Computed values

LiBaN [P4₂/mmc], (102)-oriented surface by DFT (r2SCAN) (remark: perhaps lowered by a distortion) -> surface formation energy 0.55 J m⁻²
Sc5N4 [R-3m] by DFT (r2SCAN) -> V/N 12.9 Å3/atom
La₂BiInO₇ [P4₁22] by HSEsol -> net magnetization 0.00 μB per atom
LaCo₂Al₉ [P6/mmm], (213̄1)-oriented surface, spin-restricted by DFT (r2SCAN) -> surface formation energy 1.44 J m⁻²
aluminum selenide (Al₂Se₃) [Cc] by r²SCAN, without spin-orbit coupling, averaged at 300 K, over all directions -> average effective mass of holes 1.41 m_e
Be₂Si₂C₃ [P4₂/nmc] by DFT (r2SCAN) -> calculated E_gap 1.11 eV
rubidium perrhenate (RbReO₄) [Pnma] by r²SCAN+rVV10 -> bulk elastic modulus 24 GPa [measured: RbReO4 (I41/a): bulk modulus 19.5 GPa (synchrotron powder XRD in a diamond-anvil cell)]
Pt2In3 [P-3m1], (01-18) surface by DFT (r2SCAN) -> surface formation energy 0.92 J m⁻²
LaIr2Ge2 [P4/nmm], (201) surface by DFT (r2SCAN) -> electron work function 3.61 eV
TiMo₃N₄ [P6₃mc] by DFT (r2SCAN) -> net magnetization 0.00 μB per atom
ZrAgZn [P6₃/mmc], (101̄2)-oriented surface by DFT (r2SCAN) -> surface formation energy 1.45 J m⁻²
ErIr₂Al₃ [P6/mmm], elements: metals by DFT (r2SCAN) -> lowest formation energy of an A_B + B_A antisite defect pair 1.34 eV
CsLa₇Al₄Ge₄As₂Te₂ [R3̄m] by r²SCAN+rVV10 -> G 37 GPa, modulus of elasticity 92 GPa
zinc-blende Ge₀.₅Si₀.₅ by DFT (r2SCAN) -> V/N 21.3 Å3/atom
Zr2Al2SiTe [Cmcm] by r²SCAN+rVV10 -> V/N 19.8 Å3/atom
Ge₄V₄Re₂O₂₅ [P1̄] by hybrid DFT (HSE06) -> calculated smallest direct gap 5.17 eV, calculated energy gap including spin-orbit interaction 5.11 eV